Calculated properties

rev-vdW-DF2 gives FeCl2 (C2/m) (+1% uniaxial strain along [010]) (remark: not the ground state) a total magnetic moment per atom of 0.0 μ_B/atom. As measured, unstrained FeCl2 (R-3m) has a saturation moment per atom of 1.467 μB (single crystal, in a saturating field, 4.2 K, saturation magnetisation above the metamagnetic transition). PET-OMAD-S (machine-learned potential) predicts that orthorhombic LiCuCl2 (#31) has a lowest zone-centre optic mode frequency (negative when imaginary) of 36.31 cm^-1. PBEsol gives MgZnSeTe (Pmm2) (+1% biaxial strain in the (001) plane) a maximum first-shell Se–neighbour separation r_max of 2.583 Å and a perpendicular strain ε⊥ along the (001) normal of -1.270 %. PBE+D3(BJ) gives trigonal Hg2Sb2Te5 (#164) ((0001) biaxial strain, ε = -1%) an average volume per atom of 29 Å3/atom. PBE+D3(BJ) gives WMoSe4 (P-3m1) (-1% uniaxial strain along [11-20]) a strain energy of 1.215 meV atom⁻¹ and a tension-positive uniaxial stress of -1.919 GPa. PBE gives zinc-blende GaSb (F-43m) an average volume per atom of 30 Å3/atom. rVV10 predicts that rhombohedral GeSb2S4 (#160) has a density of 4.340 g/cm³, an average nearest-neighbor distance of 2.689 Å, a cell parameter a of 3.925 Å, a lattice parameter c of 38.23 Å and an average distance from the S site to its first coordination shell of 2.766 Å. rSCAN gives CsNaPb2I6 (P4/mmm) (remark: doubtful: it includes the strain energy of another functional's geometry) a ΔEf of -1.1 eV atom⁻¹. AM05 predicts that cubic Ca3GeS (#221) has a ΔEf of -1.0 eV atom⁻¹. PBE+D3(BJ) predicts that fcc Cu (pressurized to 2.5 GPa) has an average volume per atom of 11 Å3/atom. When Cu (Fm-3m) at ambient pressure is measured, the volume is 11.50 Å³/atom (diffraction). r2SCAN+D3(BJ)-ATM predicts that tetragonal Au2BrCl (#109) has an average volume per atom of 27 Å3/atom. PBE predicts that EuMnO2 (R-3m) (remark: not the ground state) has an avg. Fermi velocity vF of 1.343 10⁵ m/s and a maximum site-projected spin moment of 6.465 μB. PET-OMAD-S (machine-learned potential) predicts that hexagonal LuYIr6B4 (#191) has an average volume per atom of 13 Å3/atom. MACE-MPA-0 (machine-learned potential) predicts that MoWSb2 (P-3m1) has an elastic constant C11 of 75.49 GPa, an elastic constant C12 of 86.04 GPa, an elastic constant C13 of 102.1 GPa, an elastic constant C33 of 184.0 GPa and an elastic constant C44 of 57.35 GPa. rev-vdW-DF2 predicts that monoclinic HfPtSe4 (#11) has an orientationally averaged effective hole mass (harmonic average) of 0.608 m0. r²SCAN predicts that A15 Ti3Ir (Pm-3n) (-3% biaxial strain in the (111) plane) has an average volume per atom of 15 Å3/atom. Experimentally, unstrained Ti3Ir (Pm-3n) has a volume of 15.64 Å³/atom (diffraction). LDA gives cubic CoNi (#227) a total magnetic moment per atom of 1.1 μ_B/atom. When CoNi (Fm-3m) is measured, the saturation moment per atom is 1.2 μB (extrapolated to 0 K and infinite field, magnetic induction). r²SCAN predicts that rhombohedral Cd2SSe (#160) ((0001) biaxial strain, ε = +1.5%) has an average volume per atom of 27 Å3/atom. CHGNet 0.3.0 (machine-learned potential) predicts that 4H-Ge (#194) (under biaxial strain of +2.25% in the (0001) plane, other dimensions fixed) (remark: without LO-TO splitting) has a highest Γ-point phonon frequency of 164 cm^-1. Measurements on unstrained Ge (diamond, Fd-3m) find a highest zone-centre phonon of 300.7 cm⁻¹ (single crystal, 298 K, Raman scattering). PET-OMat-S (machine-learned potential) predicts that cubic TaNbCo4 (#216) (ε_[001] = -1%, uniaxial) has an average volume per atom of 13 Å3/atom. MACE-MPA-0 (machine-learned potential) predicts that a 2D sheet of InSbSeTe2 (remark: without LO-TO splitting) has a highest Γ-point phonon frequency of 165 cm^-1. PBE predicts that rhombohedral LaYLu2O6 (#155) (pressurized to 8 GPa) has an electron band mass of 0.55 m0. PBE predicts that cubic Cu2Se (#224) (remark: doubtful) has a polycrystalline shear modulus in the Voigt-Reuss-Hill approximation of 1.54 GPa, an E_VRH of 4.58 GPa, an elastic constant C11 of 52.07 GPa, an elastic constant C12 of 48.89 GPa, an elastic constant C44 of 1.51 GPa and a polycrystalline Poisson's ratio ν (Hill average) of 0.485. LDA predicts that hexagonal Sc2BiAlO6 (#187) (remark: doubtful: it includes the strain energy of another functional's geometry) has a ΔEf of -2.8 eV atom⁻¹.